{"compound": "Sr3Pd2Ge4", "system": "(110) film, about 8 Å thick (on the ordered crystal's own axes), with Cu for the outermost Pd", "method": "PBEsol", "density of states N(E) averaged over approximately E_F ± 0.2 eV [states/eV per atom]": 0.578}
{"compound": "MgPt₂Al", "space_group": "P4/mmm", "system": "(110) slab, 8.2 Å film", "method": "PBEsol", "density of states N(E) averaged over approximately E_F ± 0.2 eV [states/eV per atom]": 0.401}
{"compound": "CoAlSi", "space_group": "P21/m", "system": "neutral Si vacancy, 36-atom cell", "method": "r2SCAN", "remark": "doubtful: the average over energy may be far from the value at the Fermi level itself, and can even change the other way", "density of states N(E) averaged over approximately E_F ± 0.4 eV [states/eV per atom]": 0.383}
{"compound": "titanium(II) telluride", "space_group": "P4/nmm", "system": "2D slab, 1 layer", "method": "HISS", "calculated band-gap energy [eV]": 0.0}
{"compound": "Fe₂IrAl₃", "space_group": "P4/mmm", "system": "(110) slab, 4.1 Å film", "method": "r2SCAN", "remark": "doubtful", "density of states N(E) averaged over approximately E_F ± 0.2 eV [states/eV per atom]": 0.446}
{"compound": "Au₂Ga₂Sn", "space_group": "P6₃/mmc", "system": "(0001) slab, 12.8 Å film", "method": "HSE06", "vacuum work function [eV]": 4.1}
{"compound": "FePt4Ni3", "space_group": "I4/mmm", "method": "PBEsol", "volume [Å³ per atom]": 13}
{"compound": "RbPt₂Se₃", "space_group": "R-3m", "method": "LDA", "calculated widest DOS gap near the Fermi level E_F [eV]": 0.925, "calculated gap between the highest occupied and lowest unoccupied levels [eV]": 0.925}
{"compound": "YSc₂Pd₄Zn", "space_group": "R-3m", "system": "gallium substitutional on zinc, 1 in 4", "method": "r2SCAN", "a-axis lattice constant [Å]": 4.591, "lattice constant c [Å]": 23.70, "avg. dopant–NN distance (14 neighbors) [Å]": 2.933, "volume change per atom [%]": 0.208}
{"compound": "calcium difluoride", "space_group": "Fm-3m", "system": "copper substitutional on calcium, 1 in 8", "method": "r2SCAN", "total spin moment m_s of the cell [μB]": 1, "maximum site-projected spin moment [μB]": 0.796}
{"compound": "TiAgF₆", "space_group": "P-1", "method": "HSE06", "remark": "doubtful", "calculated widest DOS gap near the Fermi level E_F [eV]": 2.539}
{"compound": "ZnMoO4", "space_group": "C2/m", "system": "N substituting for O (site 3 of 5), 1 in 16", "method": "r2SCAN", "substitution energy [eV]": 4.6}
{"compound": "Na₂LiTlCl₆", "space_group": "R3", "method": "HSE06", "calculated gap between the highest occupied and lowest unoccupied levels [eV]": 3.813}
{"compound": "beryllium monoxide", "space_group": "Pm-3n", "system": "neutral oxygen vacancy, 48-atom cell, O-rich", "method": "PBEsol", "defect formation energy [eV]": 7.0}
{"compound": "orthorhombic zinc germanium dinitride", "space_group": "Pna2₁", "system": "(010) slab, 6.4 Å film", "method": "LAK", "calculated minimum direct band gap [eV]": 2.145, "measured": "bulk ZnGeN2 (Pna21): band gap 3.42 eV (powder)"}
{"compound": "MgLa₄Cu", "space_group": "P4/mmm", "method": "r2SCAN+SOC", "density of states N(E) averaged over approximately E_F ± 0.2 eV [states/eV per atom]": 1.341}
{"compound": "copper zinc tin selenide", "space_group": "I-42m", "system": "aluminum substitutional on copper, 1 in 8", "method": "vdW-DF", "remark": "doubtful: it includes the strain energy of another functional's geometry", "substitution energy [eV]": -1.2}
{"compound": "HfZrGa2", "space_group": "I-4m2", "system": "(100) surface, 9.6 Å film", "method": "optB88-vdW", "density of states N(E) averaged over approximately E_F ± 0.2 eV [states/eV per atom]": 0.849}
{"compound": "IrRh₂CoAl₄", "space_group": "R-3m", "method": "r2SCAN", "a-axis lattice constant [Å]": 4.170, "lattice constant c [Å]": 20.45, "density [g cm⁻³]": 9.134, "average nearest-neighbour interatomic distance [Å]": 2.509, "shortest interatomic distance [Å]": 2.495}
{"compound": "SrAu10Zn2", "space_group": "P-1", "method": "BEEF-vdW", "density of states N(E) averaged over approximately E_F ± 0.4 eV [states/eV per atom]": 0.287}
{"compound": "Cd₄SSeTe₂", "space_group": "Amm2", "system": "bromine substitutional on selenium, 1 in 4", "method": "LDA", "substitution energy [eV]": 0.1}
{"compound": "Ta2PtPd4", "space_group": "C2/m", "method": "r2SCAN-L", "density of states N(E) averaged over approximately E_F ± 0.2 eV [states/eV per atom]": 0.532}
{"compound": "β-RbCO₂", "method": "sX-LDA", "calculated minimum direct band gap [eV]": 4.587}
{"compound": "Sr₂TeH₂", "space_group": "I4/mmm", "system": "(100) slab, 12.3 Å film", "method": "PBEsol", "surface energy σ [J/m2]": 0.9}
{"compound": "Zr₅NiPt₂", "space_group": "P-4m2", "method": "EAM (force field)", "remark": "doubtful: the cell and its end members may not have kept one structure", "alloy formation enthalpy from the P-4m2 parent compounds Zr₅Pt₃ and Zr₅Ni₃ [meV per atom]": -2.207}
{"compound": "CoIn8", "space_group": "P31m", "system": "Pb substituting for In (next to 9 In), 1 in 24", "method": "vdW-DF-cx", "density of states N(E) averaged over approximately E_F ± 0.4 eV [states/eV per atom]": 0.511}
{"compound": "In₃Al₃P₅Sb", "space_group": "Cm", "system": "neutral lithium interstitial, 36-atom cell, from the pure elements", "method": "MACE-MPA-0 (machine-learned potential)", "defect formation energy [eV]": -0.1}
{"compound": "FrMnSb", "space_group": "P4/nmm", "system": "P substituting for Sb, 1 in 8", "method": "r2SCAN+rVV10", "total spin moment m_s of the cell [μB]": 0.000, "maximum site-projected spin moment [μB]": 4.369}
{"compound": "MgScS₂", "space_group": "R-3m", "system": "(11-20) slab, 7.2 Å film", "method": "mBEEF", "density of states N(E) averaged over approximately E_F ± 0.2 eV [states/eV per atom]": 0.729}
{"compound": "rock-salt yttrium(III) nitride", "space_group": "Fm-3m", "system": "chromium substitutional on yttrium, 1 in 16", "method": "r2SCAN", "total spin moment m_s of the cell [μB]": 3, "maximum site-projected spin moment [μB]": 2.713}
{"compound": "Sr₄BiTe₂Br", "space_group": "I4/mmm", "system": "(100) slab, 6.6 Å film", "method": "HSE06", "electron affinity χ [eV]": 2.2}
{"compound": "SrAgAl₆", "space_group": "P4/mmm", "system": "copper substitutional on silver, 1 in 4", "method": "PBEsol", "density of states N(E) averaged over approximately E_F ± 0.4 eV [states/eV per atom]": 0.269}